According to GLLB-SC, trigonal indium aluminum phosphide (In2AlP3) [P3m1] (-0.8% strain applied along the [0001] axis) has a calculated direct gap E_g,dir of 2.167 eV.

According to PBEsol, hexagonal yttrium indium gallium oxide (Y2InGaO6) [P-6m2] (remark: doubtful: it includes the strain energy of another functional's geometry) has an E_form of -2.70 eV/atom.

According to r2SCAN, half-Heusler CoNbSb has a frequency of the lowest Γ-point optical mode (negative values denote imaginary frequencies) of 195.0 cm-1.

According to PBE, an atomically thin sheet of vanadium rhenium sulfide (VReS4) (uniaxial ε = +1.5% along the shortest lattice translation) has an in-plane strain perpendicular to the loading direction of -0.345 %.

At the GFN1-xTB (tight binding) level, WMoS3Se [Cm] (-3% biaxial strain in the (100) plane, other dimensions held) shows a hole eff. mass (directional harmonic avg.) of 1.674 m_e.

At the PET-MAD-S 1.6 (machine-learned potential) level, cubic potassium tungsten chloride (K2WCl6) [Fm-3m] shows a cell volume per atom of 25.6 Å^3/atom.

According to rigid-ion Morse (force field), trigonal magnesium manganese zinc oxide (Mg3MnZn2O6) [P3m1] (ordering with P3m1 symmetry, 0% of pairs unlike) has a cell volume per atom of 12.2 Å^3/atom.

According to PBEsol, willemite-II N4Si3 [I-43d] has an E_form of -1.14 eV/atom. When N4Si3 (P63) is measured, the formation enthalpy is -828 kJ/mol (powder, 298.15 K, fluorine combustion calorimetry).

At the GLLB-SC level, hexagonal tungsten sulfide (WS2) [P63/mmc] shows a hole eff. mass (directional harmonic avg.) of 0.649 m_e. Experiment gives WS2 (single-layer 2H, P63/mmc) a hole mass of 0.45 m_e (monolayer, doped, 85 K, ARPES).

At the PBEsol level, orthorhombic titanium vanadium oxide (TiVO4) [Cmmm] (+1% [001] uniaxial strain, lateral dimensions fixed) shows an electronic density of states near the Fermi level (within about 0.2 eV) of 0.495 states/eV per atom, an electron spin polarization in an energy window around E_F of 98.76 %, a maximum site-projected spin moment of 0.743 Bohr magnetons, an E_strain of 1.517 meV/atom and a uniaxial tensile stress (negative in compression) of 4.789 GPa.

According to PBEsol, In3Al3N5P [P3m1] (-0.75% biaxial strain in the (0001) plane) has an E_strain of 1.329 meV/atom and a mean in-plane stress σ_∥ (positive = tensile) of -1.804 GPa.

At the GFN1-xTB (tight binding) level, In2PAs [I-42d] (+0.5% uniaxial strain along [001]) shows a cell volume per atom of 27.3 Å^3/atom.

At the PET-OMat-S (machine-learned potential) level, orthorhombic tantalum molybdenum silicide (Ta2MoSi6) [C222] shows a cell volume per atom of 14.3 Å^3/atom.

According to PBE, monoclinic GeIn2O7Si [Cm] (-1.5% equibiaxial strain in (100)) has an E_strain of 3.539 meV/atom and a mean in-plane stress σ_∥ (positive = tensile) of -2.941 GPa.

According to PBEsol, cubic BaBiNaO6Zr [F-43m] (+1% equibiaxial strain in (001)) has a calculated band gap of 1.26 eV.

According to MACE-MPA-0 (machine-learned potential), monoclinic yttrium gallium aluminum nitride (YGaAl2N4) [Pm] has a frequency of the lowest Γ-point optical mode (negative values denote imaginary frequencies) of 105.7 cm-1.

At the GW (G0W0 from PBE) level, B20 RuGe [P213] (+2% biaxial strain in the (111) plane) (remark: doubtful: the step to a band edge, which was taken from another method's bands, may not hold here) shows a calculated direct gap E_g,dir of 0.291 eV. In the lab, unstrained RuGe (B20 cubic, P213) shows a band gap of 0.15 eV (ceramic, electrical resistivity).

According to PET-OMat-S (machine-learned potential), hexagonal Mo-Nb-Co compound MoNbCo6 [P-6m2] has a frequency of the lowest Γ-point optical mode (negative values denote imaginary frequencies) of 123.0 cm-1.

According to HSE06, tetragonal tantalum chromium nitride (TaCrN2) [P4/mmm] has a magnetic moment of 0.61 μB per atom.

At the PBEsol level, monoclinic GeNi8Si7 [Cm] shows a unit-cell parameter a of 11.12 Å, a b lattice parameter of 6.666 Å, a c-axis lattice parameter of 5.175 Å, a density of 6.399 g/cm³, an average nearest-neighbor distance of 2.273 Å and a conventional unit cell angle β of 90.07 °.

According to CHGNet 0.3.0 (machine-learned potential), C14 Fe2Hf (at 10 gigapascals) has a cell volume per atom of 13.4 Å^3/atom.

According to GW (G0W0 from PBE), hexagonal gallium nitride (GaN) [P63/mmc] has a calculated band gap of 2.23 eV. In experiments on GaN (hexagonal, P63mc), the band gap is 3.44 eV (298 K).

According to PBE, wurtzite CdS (at 2 gigapascals) (remark: doubtful) has a static dielectric constant κ of 9.5. Measurements on CdS (P63mc) at ambient pressure find a static permittivity of 8.9 (300 K).

At the r2SCAN level, O3-CrKS2 ((0001)-layered antiferromagnetic order) shows a magnetic moment of 0.00 μB per atom.

According to PBE, monoclinic Ge2Ni3PdSi2 [Pm] has a cell volume per atom of 13.7 Å^3/atom.

According to RPBE, monoclinic SSe7Sn8 [Cm] (remark: doubtful) has a hole eff. mass (directional harmonic avg.) of 0.343 m_e.

At the GFN1-xTB (tight binding) level, monoclinic indium gallium aluminum nitride (In3Ga3Al2N8) [Cm] (+1.5% equibiaxial strain in (100)) shows a cell volume per atom of 14.6 Å^3/atom.

At the PBE level, cubic cesium tungsten selenide (CsW2Se6) [Fd-3m] (remark: doubtful) shows an electronic density of states near the Fermi level (within about 0.4 eV) of 0.620 states/eV per atom.

According to PBE+U, monoclinic B2Na2Ni2O7 [Cc] has a unit-cell parameter a of 4.927 Å, a b lattice parameter of 8.476 Å, a c-axis lattice parameter of 15.28 Å and a conventional unit cell angle β of 90.60 °.

At the PBE level, tetragonal strontium titanium ruthenium oxide (Sr2TiRuO6) [I4/m] shows a density of states at the Fermi energy of 0.228 states/eV per atom, an electron spin polarization in an energy window around E_F of -99.44 % and a maximum site-projected spin moment of 1.372 Bohr magnetons.

At the PET-MAD-S 1.6 (machine-learned potential) level, monoclinic hafnium zirconium titanium oxide (HfZr2TiO8) [Pm] (+1% strain applied along the [001] axis) shows an E_strain of -0.159 meV/atom and a uniaxial tensile stress (negative in compression) of 0.142 GPa.

At the LDA level, monoclinic magnesium cadmium zinc oxide (MgCdZn2O4) [Pm] shows a cell volume per atom of 12.4 Å^3/atom.